Simulation summary

According to hybrid DFT (HSE06), KCuH2Se2O6Cl [P2/c] has a calculated energy gap of 3.69 eV. According to hybrid DFT (HSE06), terbium(III) telluride [Fddd] (remark: 4f levels left out) has a calculated energy gap of 1.06 eV. At the hybrid DFT (HSE06) level, MoPrO4Br [P-1] (remark: 4f levels left out) shows a calculated energy gap of 3.15 eV. At the hybrid DFT (HSE06) level, Eu2SiS4 [P21] shows a calculated energy gap of 2.09 eV. At the DFT (r2SCAN) level, Ga5Ag5Ca2 [Pmmm] shows a calculated energy gap of 0.00 eV. According to GW (G₀W₀@HSE06), MnBO3 [C2/c] has a calculated energy gap of 2.87 eV. At the GW (G₀W₀@r2SCAN) level, KF [Fm-3m] shows a calculated energy gap of 10.66 eV. In the lab, KF (Fm-3m) shows a band gap of 10.9 eV. According to hybrid DFT (HSE06), ZnFr2Ge [Cmcm] has a calculated energy gap of 0.36 eV. According to DFT (r2SCAN), Sc5YAs6 [C2/m] has a calculated energy gap of 0.00 eV. At the hybrid DFT (HSE06) level, KLiZrS3 [P21/m] shows a calculated energy gap of 2.40 eV. According to hybrid DFT (HSE06), Cs2CaGeBr6 [Fm-3m] has a calculated energy gap of 4.05 eV. At the hybrid DFT (HSE06) level, InGa3Sn3 [P63/m] shows a calculated energy gap of 0.00 eV.